Simulation summary

Ga$_7$PSb$_6$ (I$\bar{4}$m2) by r2SCAN → average volume per atom 27.5 Å3/atom
Au2TiAl (P4/mmm) by SevenNet-l3i5 (machine-learned potential) → average volume per atom 16.9 Å3/atom
orthorhombic SnS (Pnma), uniaxial strain ε = +1% along [001] by optPBE-vdW → average volume per atom 26.3 Å3/atom; vs experiment: unstrained SnS (Pnma): volume 24.31 Å³/atom (diffraction)
GeBiTe$_3$ (R$\bar{3}$) by PET-OMat-S+D3(BJ) (machine-learned potential) → average volume per atom 32.2 Å3/atom